According to PBE, AgCu5I6 [Pm] (-0.75% uniaxial strain along [010]) has a cell length a of 7.585 angstrom, a unit-cell edge length b of 4.310 angstrom, a c-axis length of 10.73 angstrom, a D_calc of 5.616 g/cm3, an avg. NN distance r_NN of 2.648 angstrom and a distance from iodine to the closest atom in its first coordination shell of 2.620 angstrom. At the MACE-MPA-0+D3(BJ) (machine-learned potential) level, monoclinic SnSiO4 [Cc, no. 9] (remark: without LO-TO splitting) shows a highest-frequency Γ mode without LO–TO splitting of 1030 cm⁻¹. According to r2SCAN, a sheet of Cu2Ga2SSe3 (remark: doubtful) has an EA of 5.24 eV. At the PBEsol+SOC level, tetragonal CsKBrI [P4mm, no. 99] (biaxially strained by +2% in the (100) plane) shows a computed energy band gap of 3.60 eV. At the PBEsol level, Sr2HfTiO6 [Amm2] (-2.4% biaxial strain in the (001) plane, other dimensions held) (remark: doubtful) shows an effective mass of electrons of 1.46 m_0. According to PBE, tetragonal Ba2SrHf3O9 [P4/mmm, no. 123] (remark: doubtful) has an E_form of -3.38 eV/atom. At the PBE level, monoclinic hafnium titanate (HfTiO4) [P2_1, no. 4] (remark: doubtful: it includes the strain energy of another functional's geometry) shows an E_form of -3.27 eV/atom. Experimentally, HfTiO4 (orthorhombic alpha-PbO2 type, disordered, Pbcn) has a formation enthalpy of -2034 kJ/mol, or -3.513 eV/atom (powder, 298 K, oxide-melt solution calorimetry with tabulated oxide enthalpies). At the PET-MAD-S 1.6+D3(BJ) (machine-learned potential) level, tetragonal mercury difluoride (HgF2) [P4_2/mnm, no. 136] shows an E_form of -1.59 eV/atom. In experiments on HgF2 (Fm-3m), the formation enthalpy is -405 kJ/mol (298 K). According to HSE06@PBE, GeSi3 [C2/m] (+1.5% uniaxial strain along [100]) has a computed energy band gap of 1.00 eV. According to HSE06@PBE, tetragonal Ba2ZrSnO6 [P4/mmm, no. 123] (uniaxial strain ∥ [100]: +1%) has a computed energy band gap of 3.90 eV. As measured, unstrained BaZr0.5Sn0.5O3 (alloy, Pm-3m) has a band gap of 4.2 eV (UV-vis diffuse reflectance at room temperature). At the r2SCAN level, PtTi3GeSi3 [Pm] (remark: doubtful: it includes the strain energy of another functional's geometry) shows an E_form of -0.45 eV/atom. At the HSE06@PBE level, trigonal Cd4BeZnSe2Te4 [P3m1, no. 156] shows a computed min. direct gap of 1.095 eV. According to PBE, tetragonal Tl2BrI [P4/mmm, no. 123] (remark: without LO-TO splitting) has a highest-frequency Γ mode without LO–TO splitting of 85 cm⁻¹. At the PBE level, elpasolite cesium sodium yttrium fluoride shows a bulk modulus K of 31 GPa. According to PBE, GeSi2O6 [C2] (+1% uniaxial strain along [001]) has a computed energy band gap of 4.88 eV. At the PBEsol level, rhombohedral Ag2TaNbO6 [R3, no. 146] shows a mean atomic volume of 12.0 Å^3/atom. According to MACE-MPA-0+D3(BJ) (machine-learned potential), trigonal Cu2InScO4 [P-31m, no. 162] has a polycrystalline transverse sound velocity of 2.507 km/s and an elastic Debye temperature θ_D of 354.3 K. At the MACE-MPA-0 (machine-learned potential) level, cubic BaSrZrSnO6 [F-43m, no. 216] (biaxially strained by -0.8% in the (001) plane) shows a strain energy E_s of 1.853 meV/atom and an avg. in-plane stress (+ = tension) of -2.579 GPa. According to r2SCAN, ZrMo2N3 [Immm] has an E_form of -0.80 eV/atom. According to r²SCAN+rVV10, orthorhombic Ti2Nb3Mo3 [Pmm2, no. 25] (biaxially strained by -1.2% in the (010) plane) has a N(E) within ~0.2 eV of E_F of 1.120 states/eV per atom. At the SevenNet-l3i5 (machine-learned potential) level, ErNbO4 [I-4m2] (+2% biaxial strain in the (001) plane) shows a mean atomic volume of 15.2 Å^3/atom. At the optB88-vdW level, trigonal Hf2WMo3N6 [P3m1, no. 156] ((0001) in-plane biaxial strain of -2.25%, no out-of-plane cell relaxation) shows a N(E) within ~0.4 eV of E_F of 0.336 states/eV per atom. According to PBEsol, full-Heusler LiIrGa2 has a cell length a of 6.010 angstrom, a D_calc of 10.36 g/cm3 and an avg. NN distance r_NN of 2.602 angstrom. In experiments on it, a = 6.032 Å (295 K, powder X-ray diffraction). According to revPBE, trigonal In5GaN6 [P3m1, no. 156] has a computed energy band gap of 0.00 eV. According to PBEsol, TiTa3NbC5 [R3m] (-1% uniaxial strain along [0001]) has a cell length a of 3.134 angstrom, a c-axis length of 37.84 angstrom, a D_calc of 11.51 g/cm3, an avg. NN distance r_NN of 2.199 angstrom, a distance from niobium to the closest atom in its first coordination shell of 2.219 angstrom and a longest Nb bond length in the first coordination shell of 2.226 angstrom. At the WC level, TaNbAsP [Imm2] (+2.4% biaxial strain in the (001) plane) shows a N(E) within ~0.2 eV of E_F of 0.184 states/eV per atom. At the PBE+D3(BJ) level, trigonal ZnAl2SnO6 [P-3m1, no. 164] ((0001) in-plane biaxial strain of +2%, no out-of-plane cell relaxation) shows a strain energy E_s of 10.04 meV/atom and an avg. in-plane stress (+ = tension) of 7.204 GPa. According to PBE, hexagonal KW3O9 [P6mm, no. 183] (uniaxial strain ∥ [0001]: +2.4%) has a N(E) within ~0.4 eV of E_F of 0.130 states/eV per atom, a strain energy E_s of 12.15 meV/atom and a tension-positive uniaxial stress of 11.24 GPa. At the WC level, rhombohedral AuSbTeSe [R3m, no. 160] shows a N(E) within ~0.2 eV of E_F of 0.340 states/eV per atom and a mean Fermi velocity ⟨v_F⟩ of 8.760 10⁵ m/s. According to PET-OMAD-S+D3(BJ) (machine-learned potential), hexagonal In2SeS [P-6m2, no. 187] has a softest optical mode frequency at q = 0 (negative if unstable) of 22.78 cm⁻¹. At the PBE level, Mn7FeNi8 [Fmmm] (-0.5% uniaxial strain along [100]) shows a cell length a of 5.640 angstrom, a unit-cell edge length b of 11.34 angstrom, a c-axis length of 12.33 angstrom, a D_calc of 7.660 g/cm3, an avg. NN distance r_NN of 2.511 angstrom and a distance from nickel to the closest atom in its first coordination shell of 2.503 angstrom. At the LDA level, hcp gold (biaxially strained by +0.5% in the (11-20) plane) (remark: doubtful) shows a N(E) within ~0.2 eV of E_F of 0.316 states/eV per atom.